Computed values

Crystal & Symmetry & System & measured & Functional & Remark & Result \\
\hline
Nb5GeSb2(1 1 2) slab & I4/mcm, no. 140 & - & - & r²SCAN+rVV10 & - & specific surface energy 1.84 J/m² \\
ScZr3N4 & Pm-3m, no. 221 & spin-orbit: if heavy & - & DFT (r2SCAN) & - & minimum over directions of the phonon-limited resistivity ρ at 300 K (r2SCAN, with SOC correction if any) 12.72 μΩ·cm; maximum-to-minimum directional resistivity ratio from r2SCAN with any spin-orbit coupling correction 1.00; electron-phonon resistivity at 77 K in the Ziman approximation 0.96 μΩ·cm; relative increase in electron-phonon resistivity with temperature at 300 K in r²SCAN (spin-orbit correction included, if any) 0.446 % per K; electron Drude lifetime τD at T = 300 K from r2SCAN, with spin–orbit correction if any 6.5 fs; ħω_p (r2SCAN, incl. any SOC correction) 7.72 eV \\
AgZn2AlTe4 & I-42m, no. 121 & temperature: 900, bands: hse06, carriers: electrons, doping: 19 & - & AMSET without the carriers' screening of phonons (r²SCAN's bands fitted to HSE06's, with spin-orbit coupling) & - & ratio of POP to total scattering rate for electrons in the pristine crystal at T = 900 K 91 %; electron POP scattering rate at 900 K (undoped crystal) 76.5 per ps; σ (AMSET, ne = 10¹⁹ cm⁻³, T = 900 K) 144 S/cm; n-type Seebeck coefficient S (10¹⁹ cm⁻³, 900 K, AMSET) -209 μV/K \\
In2S3 & P3112, no. 151 & - & In2S3 (R-3c): volume = 21.83 Å³/atom (diffraction) & DFT (r2SCAN) & - & atomic volume 23.2 Å^3/atom \\
MgInAlS4 & I-4, no. 82 & bands: hse06, direction: fastest, kelvin: 300, field: 100, length: 50 & - & ensemble Monte Carlo (on r²SCAN's valleys corrected by HSE06) & - & peak electron drift velocity 1.45 10⁷ cm/s; electric field to reach 90% of the maximum electron drift velocity 120 kV/cm; threshold field Eth for peak electron velocity 170 kV/cm; electron drift velocity reduction from E_peak to 2E_peak 27 %; electron drift velocity under an applied field of 100 kV/cm 1.24 10⁷ cm/s; ensemble-averaged electron energy at a field strength of 100 kV/cm 0.092 eV \\
LiHf2Co2CuSn2(10-11) slab & R3m, no. 160 & NM calculation & - & DFT (r2SCAN) & may be polar & specific surface energy 1.61 J/m² \\
Ti4Re4H & P4/mmm, no. 123 & - & - & DFT (r2SCAN) & - & shear modulus G 85 GPa; E 229 GPa \\
Mn2Si & P63/mmc, no. 194 & - & - & DFT (r2SCAN) & - & average interband ε2 from 800 to 2500 nm 27.7; average 700–1350 nm optical absorption per particle volume for a small spherical nanoparticle in water 5.9 μm² per μm³; average 400–700 nm optical absorption per particle volume for a small spherical nanoparticle in water 17.1 μm² per μm³ \\